crystal & symmetry & functional & remark & result & experimental value \\
\hline
Mn₂Si₂Sr & No. 139 & r2SCAN & - & largest atomic moment 3.65 μB; magnetisation 0.00 T; size of the spin polarisation at Fermi level 0.0 %; lead of parallel spins over the best other order -200 meV per magnetic atom & - \\
Cu₂O₅S & No. 70 & r2SCANh & - & largest atomic moment 0.71 μB; magnetisation 0.00 T; lead of parallel spins over the best other order -7 meV per magnetic atom & Cu2O5S (monoclinic dolerophanite, C2/m): ordered moment 0.86 μB (for Cu, 1.5 K, neutron powder diffraction); CuS0.5O2.5 (alloy, C2/m): saturation moment per atom 0.0575 μB (along b, 1.5 K, neutron diffraction) \\
ClCrO & No. 59 & r2SCAN & the magnetic order is undecided & largest atomic moment 2.45 μB; magnetisation 0.71 T; lead of parallel spins over the best other order 0.0 meV per magnetic atom & - \\
NiSc₆Si₃ & No. 38 & r2SCAN & - & largest atomic moment 0.11 μB; magnetisation 0.06 T; size of the spin polarisation at Fermi level 32 % & - \\
LiLaMn5Ge4 & Cmmm & r2SCAN & the magnetic order is undecided & largest atomic moment 4.17 μB; magnetisation 0.00 T; size of the spin polarisation at Fermi level 0.0 %; lead of parallel spins over the best other order -120 meV per magnetic atom & - \\
FeLa₂O₆Sc & No. 148 & r2SCAN+U & - & largest atomic moment 4.01 μB; magnetisation 0.00 T; lead of parallel spins over the best other order -7 meV per magnetic atom & - \\
BaMn₃O₄ & No. 31 & PBE+U & - & largest atomic moment 4.04 μB; magnetisation 0.45 T; lead of parallel spins over the best other order -76 meV per magnetic atom & - \\
CoMnSe₂ & No. 115 & r2SCAN+rVV10 & - & largest atomic moment 4.18 μB; magnetisation 0.00 T; lead of parallel spins over the best other order -180 meV per magnetic atom & - \\
BaCoCuO₅Y & No. 129 & r2SCAN & - & largest atomic moment 2.57 μB; magnetisation 0.00 T; lead of parallel spins over the best other order -22 meV per magnetic atom & - \\
Gd₂MnO₆Zn & No. 14 & PBE & - & largest atomic moment 6.78 μB; magnetisation 1.11 T; lead of parallel spins over the best other order -8 meV per magnetic atom & - \\
Ca₂O₄Ru & No. 14 & r2SCAN & the magnetic order is undecided & largest atomic moment 1.12 μB; magnetisation 0.27 T; size of the spin polarisation at Fermi level 100 %; lead of parallel spins over the best other order 1 meV per magnetic atom & Ca2O4Ru (S-Pbca (insulating)): ordered moment 1.3 μB (for Ru, neutron powder diffraction) \\
FeGe₂Mg₃ & No. 65 & PBE & - & largest atomic moment 2.79 μB; magnetisation 0.00 T; size of the spin polarisation at Fermi level 0.0 %; lead of parallel spins over the best other order -92 meV per magnetic atom & - \\
Ca₅Mn₂O₈ & No. 71 & r2SCAN+U & - & largest atomic moment 4.33 μB; magnetisation 0.00 T; lead of parallel spins over the best other order -1 meV per magnetic atom & - \\
FeGe₃O₈ & No. 47 & r2SCAN+U & - & largest atomic moment 3.55 μB; magnetisation 0.41 T; size of the spin polarisation at Fermi level 82 %; lead of parallel spins over the best other order 6 meV per magnetic atom & - \\
tetragonal CuFe₂O₄ & No. 141 & r2SCAN & - & largest atomic moment 3.74 μB; size of the spin polarisation at Fermi level 0.0 % & - \\
EuO₄Sb & No. 15 & r2SCAN & - & largest atomic moment 5.93 μB; magnetisation 0.92 T; lead of parallel spins over the best other order 1 meV per magnetic atom & - \\
B₄EuIr₄ & No. 86 & r2SCAN & - & largest atomic moment 6.62 μB; magnetisation 0.00 T; size of the spin polarisation at Fermi level 0.0 %; lead of parallel spins over the best other order -1 meV per magnetic atom & - \\
BaCoO₂ & No. 122 & r2SCAN+U & - & largest atomic moment 2.45 μB; magnetisation 0.00 T; lead of parallel spins over the best other order -20.8 meV per magnetic atom & - \\
H₄MnO₄Rb & No. 2 & r2SCAN+rVV10 & - & largest atomic moment 3.30 μB; magnetisation 0.00 T; lead of parallel spins over the best other order -3.8 meV per magnetic atom & - \\
Ac₂MnO₆Pb & No. 225 & r2SCAN+U & - & largest atomic moment 3.82 μB; magnetisation 0.00 T; size of the spin polarisation at Fermi level 0.0 %; lead of parallel spins over the best other order -140 meV per magnetic atom & - \\
EuHSbZn & No. 129 & r2SCAN & - & largest atomic moment 6.66 μB; magnetisation 1.01 T; size of the spin polarisation at Fermi level 81 %; lead of parallel spins over the best other order 6 meV per magnetic atom & - \\
CaFeHO₃ & No. 164 & r2SCAN+rVV10 & - & largest atomic moment 3.56 μB; magnetisation 0.00 T; lead of parallel spins over the best other order -181 meV per magnetic atom & - \\
orthorhombic MnO₃Y & No. 62 & r2SCAN+U+rVV10 & - & largest atomic moment 3.34 μB; magnetisation 0.83 T; lead of parallel spins over the best other order 4 meV per magnetic atom & ordered moment 3.1 μB (orthorhombic, for Mn, helical magnetic structure, neutron diffraction); MnO3Y (hexagonal, P63cm): saturation moment per atom 0.04 μB (in a saturating field, average per Mn over oxygen-deficient strained film on Al2O3 with coexisting ferromagnetic and antiferromagnetic regions, SQUID magnetometry) \\
FeINa₂O₆ & No. 14 & r2SCAN+U & - & largest atomic moment 4.01 μB; magnetisation 0.00 T; lead of parallel spins over the best other order -36 meV per magnetic atom & - \\
BaF₆V₂ & No. 194 & r2SCAN+U & - & largest atomic moment 2.14 μB; magnetisation 0.00 T; lead of parallel spins over the best other order -178.9 meV per magnetic atom & - \\
O₇Pr₂Tc₂ & No. 227 & r2SCAN & 4f moments left out & largest atomic moment 1.71 μB; magnetisation 0.00 T; lead of parallel spins over the best other order -66 meV per magnetic atom & - \\
PuS₃Sc & No. 62 & r2SCAN+rVV10 & - & largest atomic moment 4.71 μB; magnetisation 0.54 T; lead of parallel spins over the best other order 7 meV per magnetic atom & - \\
Cl₆FeLiTl₂ & No. 14 & r2SCAN+U+rVV10 & - & largest atomic moment 4.06 μB; magnetisation 0.00 T; lead of parallel spins over the best other order -9.6 meV per magnetic atom & - \\
GaTa4Te4Se4 & F-43m & PBE & - & largest atomic moment 0.06 μB; magnetisation 0.02 T; size of the spin polarisation at Fermi level 26 %; lead of parallel spins over the best other order 0.5 meV per magnetic atom & - \\
LiVO2 & P63mc & r2SCAN+U & - & largest atomic moment 1.47 μB; magnetisation 0.00 T; lead of parallel spins over the best other order -39 meV per magnetic atom & - \\
AuCs₂F₆Fe & No. 225 & r2SCAN+U & - & largest atomic moment 4.05 μB; magnetisation 0.00 T; lead of parallel spins over the best other order -15.5 meV per magnetic atom & - \\
Fe2CuBe3 & P63/mmc & r2SCAN & - & largest atomic moment 2.59 μB; magnetisation 0.95 T; size of the spin polarisation at Fermi level 45 %; lead of parallel spins over the best other order 122 meV per magnetic atom & - \\